DFT results

With r2SCAN, we obtain for orthorhombic Li2CuO2 (dilithium cuprate) (space group Immm, no. 71) (remark: doubtful: it includes the strain energy of another functional's geometry) a formation enthalpy of -1.58 eV/atom. Measurements on Li2CuO2 (Immm) find a formation enthalpy of -778.2 kJ/mol (powder, 298 K, oxide melt drop solution calorimetry).
Calculations on rhombohedral GeBi2S2Te2 (space group R-3m, no. 166) with r2SCAN (remark: doubtful: it includes the strain energy of another functional's geometry) yield a formation enthalpy of 0.02 eV/atom.
With PET-MAD-S 1.6 (machine-learned potential), we obtain for monoclinic ZnSiN2 (zinc silicon nitride) (space group P2_1/c, no. 14) a formation enthalpy of -0.91 eV/atom.
With SevenNet-0 (machine-learned potential), we obtain for hexagonal NiCu (space group P-6m2, no. 187) a formation enthalpy of 0.02 eV/atom.